Calculated properties

Formula; Space group; Case; Method; Remark; Mean atomic volume [Å3/atom]; experimental value
Mg2Ga2S2Se3; P-3m1; -; r2SCAN+D3(BJ); -; 21.8; -
CsBi4Te6; C2/m; -1% biaxial strain in the (100) plane; HSE06; -; 37.2; unstrained CsBi4Te6 (C2/m): volume = 36.49 Å³/atom (293 K, diffraction)
Mo1 N2 Ti1; P6₃/mmc; -; PBEsol; -; 9.6; -
GaAsO4; C2221; -; SCAN0; -; 15.0; GaAsO4 (P3121): volume = 13.63 Å³/atom (293 K, diffraction)
O2 Si1; P2₁; -; SevenNet-0 (machine-learned potential); -; 15.8; O2 Si1 (P3221): volume = 12.55 Å³/atom (diffraction)
Ga2 O1 Y6; Fm-3m; -; r2SCAN; -; 23.7; -
C₄H₁₆B₅NO₁₁; P1; -0.75% biaxial strain in the (001) plane; rVV10; doubtful: the cell isn't fully relaxed; 9.2; unstrained C4H16B5NO11 (P1): volume = 9.50 Å³/atom (120 K, diffraction)
Hf3NbO8; P-4m2; -; r2SCAN; -; 10.8; -